When LuMgPb (I4/mmm) is calculated with r2SCAN, the V/N is 25.2 A^3/atom.
We ran r2SCAN on Y3NiAl3Ge2 (P-62m) and found that its V/N is 19.3 A^3/atom. In the lab, Y3NiAl3Ge2 (P-62m) shows a volume of 19.31 Å³/atom (diffraction).
When NiSnF6 (R-3) is calculated with r2SCAN+U, the V/N is 12.9 A^3/atom. As measured, it has a volume of 13.18 Å³/atom (diffraction).
When Fe5Co2 (R-3m) is calculated with r2SCAN+rVV10, the V/N is 11.3 A^3/atom.
When IrGeAs (Pmn2_1) is calculated with r2SCAN, the V/N is 17.1 A^3/atom.
We ran r2SCAN on Sr2Ag3 (Cmcm) and found that its V/N is 28.9 A^3/atom.
We ran r2SCAN on Sc2MgN (Cmcm) and found that its V/N is 17.3 A^3/atom.
We ran r2SCANh on BeGeP2 (I-42d) and found that its V/N is 17.4 A^3/atom.